DFT results

| Formula | Symmetry | Case | Method | Result | lab value |
|---|---|---|---|---|---|
| Fe3Co2Ni | #123 | neutral Fe vacancy (V_Fe) (next to 8 Co and 6 Fe), 24-site supercell | DFT (PBEsol) | avg. 1NN radial relaxation around the defect (+ outward, − inward) -0.027 Å; largest atomic shift in the host crystal 0.069 Å | - |
| B2 nickel monoaluminide(110) surface | - | thickness t = 4.0 Å | optB86b-vdW | work function 4.90 eV | work function 4.81 eV (CsCl structure (B2), (110) face, photoemission low-energy cutoff) |
| epsilon-Cu3Sn | Pmmn | (001) surface, 9.6 Å film | DFT (PBE) | electronic density of states near the Fermi level (within about 0.2 eV) 0.388 states/eV per atom | - |
| NbNiAl2(100) surface | #119 | thickness t = 5.7 Å | DFT (r2SCAN) | calculated bandgap energy 0.00 eV | - |
| Ir4Ni3PdGe3Si5 | #6 | - | PET-OMat-S (machine-learned potential) | mean atomic volume 14.4 Å³ per atom | - |
| MgCd2Zn3O6 | #8 | - | DFT (PBEsol) | electron band mass 0.12 m_0 | - |
| L12 La3In | Pm-3m | (111) surface, 5.9 Å film | DFT (PBE) | γ_surf 0.71 J/m² | - |
| indium gallium zinc oxide(11-20) surface | #160 | thickness t = 8.3 Å | DFT (PBEsol) | electron affinity χ 4.69 eV | - |